Simulation summary

PET-OMAD-S (machine-learned potential) run on SnSc2ZnN4 (Pm, #6) finished: volume per atom = 14 A^3/atom
r2SCAN meta-GGA run on Nb2HfP (Cmcm, #63), +1.5% isotropic strain within the (001) plane finished: longest Nb–X distance (X = first-shell neighbor) = 3.185 Å, out-of-plane strain ε⊥ for the (001) orientation = -1.092 %
HSE06 hybrid DFT run on MnVBaP2 (I-4m2, #119), -0.75% isotropic strain within the (001) plane (remark: doubtful) finished: net magnetization = 0.4 μ_B/atom
GGA-PBEsol run on Ta5C3P2 (R-3m, #166) finished: volume per atom = 13 A^3/atom
HSE06 hybrid DFT run on NiFe2Mn (P4/mmm, #123), (001) biaxial strain, ε∥ = +1.6%, ε⊥ = 0 finished: density of states N(E) averaged over approximately EF ± 0.2 eV = 0.312 states/eV per atom, electron spin polarization in an energy window around EF = -31.64 %, max. atomic spin moment ms = 3.440 μ_B
WC run on Co2GaGe (Fm-3m), +0.75% uniaxial strain along [111] finished: density of states N(E) averaged over approximately EF ± 0.2 eV = 0.403 states/eV per atom, mean Fermi velocity ⟨vF⟩ = 4.655 10⁵ m/s, electron spin polarization in an energy window around EF = 31.30 %, max. atomic spin moment ms = 0.605 μ_B, magnetocrystalline anisotropy energy (positive for an easy axis) = -0.002 meV/atom, uniaxial magnetocrystalline anisotropy constant Ku (positive for easy axis) = -0.031 MJ/m³
r2SCAN meta-GGA run on PbBF5 (Pmn21) finished: E_f = -2.9 eV atom⁻¹
HSE06 hybrid DFT run on yttrium bismuthide (YBi) (Pm-3m, #221), lattice fixed to that of ScBi finished: calculated VBM–CBM gap = 0.0 eV [lab value: unstrained YBi (Fm-3m): band gap 0 eV (metallic, no gap)]
DD-RSH-CAM run on BeAsP (Pna2_1, #33) finished: calculated VBM–CBM gap = 2.0 eV
r2SCAN+D4 run on C4H10N2O2 (Pnma, #62), +0.8% isotropic strain within the (100) plane finished: volume per atom = 9 A^3/atom [lab value: unstrained C4H10N2O2 (Pnma): volume 10.03 Å³/atom (293 K, diffraction)]
r2SCAN meta-GGA run on La4Ni8AgPtSb6 (I-42m) finished: E_f = -0.7 eV atom⁻¹
rVV10 run on C10H18Br2N4S2Sn (P-1, #2) finished: volume per atom = 11 A^3/atom [lab value: volume 11.75 Å³/atom (293 K, diffraction)]
EAM (force field) run on Pd5Co (C2/m, #12) finished: volume per atom = 14 A^3/atom
r2SCAN meta-GGA run on Ni4Au5 (C2/m, #12) (remark: doubtful) finished: electron spin polarization in an energy window around EF = -58.33 %
SevenNet-0 (machine-learned potential) run on InNi2Co2U (Pm, #6) finished: Voigt–Reuss–Hill shear modulus = 26.25 GPa, Young's modulus (Voigt–Reuss–Hill average) = 74.53 GPa, ω_max(Γ) of the simulation cell = 297.6 cm-1, relative energy E_rel (reference: Imm2 ordering) = -4.604 meV/atom, Poisson's ratio from the Hill-averaged bulk and shear moduli = 0.420, polycrystalline longitudinal sound velocity = 4.055 km/s
PET-OMat-S (machine-learned potential) run on Zn4Pt4MgLi3 (Cm, #8) finished: E_f = -0.6 eV atom⁻¹